Calculated properties

[HISS] tetragonal CoInSc2 (P4/mmm): electronic density of states near the Fermi level (within about 0.2 eV) = 0.307 states/eV per atom, spin polarization near EF = -13.12 %, maximum spin magnetic moment on a single atom = 1.731 Bohr magnetons
[PET-OMat-S (machine-learned potential)] rhombohedral NbS6Sn2 (R-3) (remark: doubtful: it includes the strain energy of another functional's geometry): heat of formation = -0.52 eV atom⁻¹
[PBEsol] BaPtGe (P213), -1% biaxial strain in the (001) plane: volume per atom = 25.2 Å3/atom [expt.: unstrained BaPtGe (P213): volume = 25.59 Å³/atom (diffraction)]
[PET-OMAD-S (machine-learned potential)] VP (I41md): shear modulus (VRH average) = 117.4 GPa, Young's modulus (Voigt–Reuss–Hill average) = 290.2 GPa, elastic stiffness constant C11 = 324.2 GPa, elastic stiffness constant C12 = 160.4 GPa, elastic stiffness constant C13 = 111.0 GPa, elastic stiffness constant C33 = 259.3 GPa
[r2SCAN] orthorhombic B4CoCu3Fe4 (Amm2): electronic density of states near the Fermi level (within about 0.4 eV) = 0.396 states/eV per atom, spin polarization near EF = -34.46 %, maximum spin magnetic moment on a single atom = 2.578 Bohr magnetons
[PBEsol] trigonal Ba2Fe3O9Sr (P-3m1), +2.25% shear strain between [11-20] and [1-100]: total magnetic moment per atom = 0.70 μ_B/atom
[r2SCAN] monoclinic Se2Si (C2/c): unit-cell edge length a = 9.259 Å, b = 16.51 Å, unit cell dimension c = 9.355 Å, crystallographic density Dx = 3.941 g/cm^3, mean nearest-neighbour distance = 2.280 Å, cell angle beta (conventional cell) = 118.8 degrees [expt.: Se2Si (Ibam): density = 3.65 g/cm³]
[LDA] monoclinic AgAs6C8Cu (Cm): electronic density of states near the Fermi level (within about 0.4 eV) = 0.242 states/eV per atom
[r2SCAN] monoclinic MoNbS8Sn2 (C2/m): avg. NN distance at the Nb site (6 neighbors) = 2.479 Å
[HSE06] trigonal SSeTe2W2 (P3m1): calculated electronic band gap = 0.59 eV
[HSE06+D3(BJ)] tetragonal BiGeTe2Zr2 (P-4m2) (remark: doubtful: it includes the strain energy of another functional's geometry): heat of formation = -0.83 eV atom⁻¹
[mBJ] monoclinic AlBiIn3P3 (Pm): calculated electronic band gap = 0.00 eV
[PET-OMat-S (machine-learned potential)] Hf3Zr3PtSb2 (P-62m), +2% biaxial strain in the (0001) plane: strain energy = 7.009 meV/atom, average of the two in-plane principal stresses (tension taken as positive) = 3.034 GPa
[SevenNet-l3i5 (machine-learned potential)] trigonal As3In4N (P3m1), +2% uniaxial strain along [0001]: strain energy = 2.898 meV/atom, uniaxial stress σ (positive in tension) = 1.825 GPa
[SCAN] H4Pb2CuO4Br2 (P4mm), on the lattice of H4Pb2CuO4Cl2: maximum spin magnetic moment on a single atom = 0.689 Bohr magnetons
[CAM-B3LYP] monoclinic Al5As2BNP3 (Pm), +2% biaxial strain in the (100) plane, other dimensions held: calculated electronic band gap = 3.61 eV